Computed values

C8H12NO5PS2 [P21/m, No. 11]
functional: r2SCAN+rVV10
average volume per atom: 10.3 Å³ per atom

BaF2 [P63/mmc]
functional: r²SCAN
average volume per atom: 16.8 Å³ per atom
experiment: BaF2 (Fm-3m): volume 19.86 Å³/atom (diffraction)

Sc3Nb [Pmm2]
functional: r²SCAN
average volume per atom: 22.3 Å³ per atom

Ce1 Cl1 F1 I1 [R3m, No. 160]
functional: r2SCAN+rVV10
average volume per atom: 26.9 Å³ per atom